First-principles data

## Cd3S2Se (C2/m), -2.4% biaxial strain in the (001) plane
DFT-PBEsol results
maximum distance from Se to its first-shell neighbors: 2.820 Å
lattice strain Δd/d0 of the (001) planes: 2.320 %

## ordered Sn0.5Si0.125Ge0.375 (#8), -3% biaxial strain in the (001) plane
PW91 results
volume per atom: 28.5 A^3/atom

## GaVS2Se2 (P-4m2), -4.5% biaxial strain in the (001) plane, other dimensions held
PBE+D3(BJ) results
mean NN distance: 2.288 Å
smallest first-neighbour distance of gallium: 2.379 Å
maximum distance from Ga to its first-shell neighbors: 2.379 Å

## Ag1 Al2 Cu1 (#225)
PET-OMat-S (machine-learned potential) results
C11: 84.33 GPa
C12: 107.3 GPa
C44: 17.79 GPa

## copper diselenite (#15), +1.5% biaxial strain in the (010) plane, other dimensions held
r2SCAN+D3(BJ) results
remark: not the ground state; doubtful
largest local magnetic moment (spin contribution): 0.647 Bohr magnetons
strain energy per atom: 0.537 meV per atom
expt.: CuSe2O5 (C2/c): ordered moment = 0.52 μB (for Cu, at 6 K, by neutron diffraction, on a single crystal)

## Ga1 N3 Sc2 (#164), +1.2% biaxial strain in the (0001) plane
DFT-PBEsol results
volume per atom: 10.7 A^3/atom

## ZrSn5N8 (F-43m)
DFT-PBEsol results
D_calc: 7.126 g/cm³
mean NN distance: 2.120 Å
lattice parameter a: 9.056 Å
average nearest-neighbor distance at the 4-coordinate Zr site: 2.083 Å

## ordered Cd0.2Zn0.8S (#119), +3% biaxial strain in the (110) plane, other dimensions held
DFT-PBE results
reciprocal of the direction-averaged inverse hole effective mass: 0.338 m_0
strain energy per atom: 15.18 meV per atom
half-trace of the in-plane stress tensor (compression negative): 3.817 GPa

## Ba1 Ca1 O6 Zr2 (#38)
rigid-ion Morse (force field) results
lowest optical-branch frequency at the BZ center (negative for an imaginary mode): -68.02 cm⁻¹

## SnSi3O8 (C2), at 10 GPa
DFT-PBE results
volume per atom: 11.7 A^3/atom

## Re1 S4 Zr1 (#187), at 2 GPa
rev-vdW-DF2 results
electronic DOS in a window of about ±0.2 eV centered on the Fermi energy: 0.617 states/eV per atom

## Co8Si3Ge (Pm), spins ferromagnetic
DFT (r2SCAN) results
magnetic moment per atom: 0.51 μ_B/atom

## C3 Hf2 Ti1 (#10)
PET-OMat-S (machine-learned potential) results
volume per atom: 11.8 A^3/atom

## Ge1 In2 O7 Si1 (#8)
MACE-MPA-0+D3(BJ) (machine-learned potential) results
lowest optical-branch frequency at the BZ center (negative for an imaginary mode): 96.71 cm⁻¹

## Ge2 Pd1 Pt1 (#31)
DFT-PBE results
maximum distance from Pd to its first-shell neighbors: 3.021 Å

## Al1 As1 P1 Tl1 (#156)
DFT-PBEsol results
remark: doubtful
C44: 23.70 GPa
Poisson's ratio νH in the Hill approximation: 0.309
polycrystalline longitudinal elastic wave velocity vl: 4.214 km s⁻¹
isotropic aggregate VS: 2.214 km s⁻¹
Debye temperature from elastic constants: 252.8 K

## Cd1 Mg1 Se5 Zn3 (#160)
MACE-MPA-0+D3(BJ) (machine-learned potential) results
lowest optical-branch frequency at the BZ center (negative for an imaginary mode): 25.70 cm⁻¹

## Ca1 O4 Zn3 (#160)
DFT-PBEsol results
lowest optical-branch frequency at the BZ center (negative for an imaginary mode): 37.54 cm⁻¹

## Co1 Ir1 O6 Sr3 (#167), +4.5% biaxial strain in the (0001) plane
DFT-PBEsol results
magnetic moment per atom: 0.36 μ_B/atom

## B1 sodium chloride, -1% uniaxial strain along [001]
DFT-PBEsol results
remark: without LO-TO splitting
top zone-centre optical mode: 186 cm⁻¹
expt.: NaCl (Fm-3m): highest zone-centre phonon = 164 cm⁻¹ (film, far-infrared transmission)

## Bi2 Li1 Na1 O6 (#146)
MACE-MPA-0 (machine-learned potential) results
volume per atom: 13.1 A^3/atom

## Al2 O6 Ti1 Y1 (#155)
DFT-PBEsol results
magnetic moment per atom: 0.10 μ_B/atom

## high quartz (silica), at 5 GPa
Vashishta (force field) results
volume per atom: 12.2 A^3/atom
expt.: SiO2 (P6222) at ambient pressure: volume = 13.23 Å³/atom (diffraction)

## potassium trifluorostannate(II) (#221)
DFT (r2SCAN) results
calculated band gap Eg: 1.78 eV